First-principles data

crystal	space group	method	atomic volume [A^3/atom]	measured
TlTaOBr2Cl2	C2, monoclinic	r²SCAN+rVV10	25.8	-
Zr2NiBi	P2_1/m, monoclinic	r2SCAN	20.9	-
CeSb3S6	P2_1/m, monoclinic	r²SCAN+rVV10	25.2	-
ZrZnInAl	Pmmm, orthorhombic	r2SCAN	18.3	-
KHg2MnCl8	P-1, triclinic	r²SCAN+U+rVV10	25.4	-
Y3Mg3IrPd2	P-62m, hexagonal	r2SCAN	21.4	-
Pb2VO(PO4)2	P21/c	r²SCAN+U	13.8	volume = 13.64 Å³/atom (293 K, diffraction)
Sr5Si2I2	Cmce, orthorhombic	r²SCAN+rVV10	36.2	-